Computed values

Within DFT (r2SCAN), TlPd4As2 (#166) is found to have a volume of 19.4 Å³ per atom.
Within DFT (r2SCAN), RbAsSe2 (#14) is found to have a volume of 32.6 Å³ per atom. In experiments on RbAsSe2 (C2/c), the volume is 32.94 Å³/atom (diffraction).
TiHf7O16 (#1) was studied in DFT (r2SCAN), where its volume equals 11.0 Å³ per atom.
Within r²SCAN+rVV10, Ga4O5F2 (C2/m) is found to have a volume of 10.6 Å³ per atom.